Au3In2 (space group P-3m1), -1% uniaxial strain along [11-20] | PBE | atomic volume: 22.0 Å3/atom
Ga<sub>3</sub>PAs<sub>2</sub> (space group Imm2) | r2SCAN+D3(BJ) | atomic volume: 21.6 Å3/atom
HfPdSi (space group Pnma), at 15 GPa | PET-MAD-S 1.6+D3(BJ) (machine-learned potential) | atomic volume: 14.6 Å3/atom [measured: HfPdSi (Pnma) at ambient pressure: volume = 16.05 Å³/atom (diffraction)]
MoSiC<sub>2</sub> (space group P3m1), +1.6% biaxial strain in the (0001) plane | PET-OMat-S (machine-learned potential) | atomic volume: 11.9 Å3/atom
Ca2ZrFeO6 (space group Fm-3m) | SevenNet-l3i5 (machine-learned potential) | atomic volume: 12.7 Å3/atom
ordered ZrAs<sub>1.25</sub>P<sub>0.75</sub> (space group Pm) | LDA | atomic volume: 17.5 Å3/atom
InGaN2 (space group P3m1) | GFN1-xTB (tight binding) | atomic volume: 15.0 Å3/atom
Ge<sub>2</sub>Si (space group I-4m2), -1% biaxial strain in the (001) plane | r²SCAN | atomic volume: 21.5 Å3/atom